Computed values

At the PET-OMat-S (machine-learned potential) level, tetragonal aluminium arsenide [P4₂/mnm, no. 136] (uniaxial strain ∥ [110]: -1.2%) shows a volume of 24.6 Å³ per atom. In the lab, unstrained AlAs (F-43m) shows a volume of 22.67 Å³/atom (diffraction).
According to DFT-PBEsol, tetragonal Cs₂RbTlCl₄ [I4/mmm, no. 139] (uniaxial strain ∥ [001]: -2%) has a volume of 36.8 Å³ per atom.
According to AM05, InBiS2 [R-3m] has a volume of 25.6 Å³ per atom.
At the DFT-r2SCAN level, trigonal AlBN₂ [P3m1, no. 156] (under biaxial strain of +0.5% in the (0001) plane) shows a volume of 8.3 Å³ per atom.